Computed values

DFT (PBEsol) gives Cr3S4 in C2/m (remark: not the ground state) a volume of 15 Å³/atom. When it is measured, the volume is 15.71 Å³/atom (diffraction).
DFT (r2SCAN) predicts that HgSe3Te2Zn4(11-20) in R3m (6.2-Å-thick slab) has a surface energy of 0.3 J/m2.
GW (G0W0@PBE) gives Mg2O6SiSn in R3 a calculated band gap of 5.7 eV.
DFT (PBEsol) gives B6P5N in P31m a hole mass (harmonic mean over directions) of 0.385 m_e.
DFT (PBEsol) predicts that CdMgSSe in Cm has a longitudinal speed of sound in a polycrystal of 4.287 km/s, a transverse speed of sound in a polycrystal of 1.969 km/s and an elastic Debye temperature of 225.0 K.
PET-OMat-S+D3(BJ) (machine-learned potential) predicts that a substitutional selenium impurity at the sulfur site (Se_S) (next to 3 Hf) in ordered Hf0.5Zr0.5S2 in P-3m1 (substitution level 1/16) has a substitution energy of 0.6 eV.
rigid-ion Morse (force field) gives ordered Mg0.5Zn0.5O(11-20) in R3m (6.5-Å-thick slab) a surface energy of 1.3 J/m2.
DFT (PBE) gives AlCd(10-10) in R-3m (5.1-Å-thick slab) (remark: doubtful: it includes the strain energy of another functional's geometry) a surface energy of 0.4 J/m2.
MACE-MPA-0 (machine-learned potential) gives MoO12TeW2 in Pmmm (remark: doubtful: the cell and its end members may not have kept one structure) an energy of mixing from W3MoO12 and Te3MoO12 in the P4/mmm structure of -21.92 meV/atom.
PBEsol+D3(BJ) predicts that ordered InTe0.5Se0.5 in R3m (remark: doubtful: it includes the strain energy of another functional's geometry) has a formation energy of -0.3 eV/atom.
DFT (PBEsol) predicts that CdSSe2Zn2(11-20) in P3m1 (6.0-Å-thick slab) has a calculated smallest direct gap of 1.853 eV.
hybrid DFT (HSE06) gives a (11-20) slab of LaCuOS (lanthanum copper oxysulfide) in P-6m2 (8.0-Å-thick slab) a calculated band gap of 2.8 eV. When bulk LaCuOS (tetragonal layered LaCuOS-type, P4/nmm) is measured, the band gap is 3.14 eV (powder, optical absorption edge).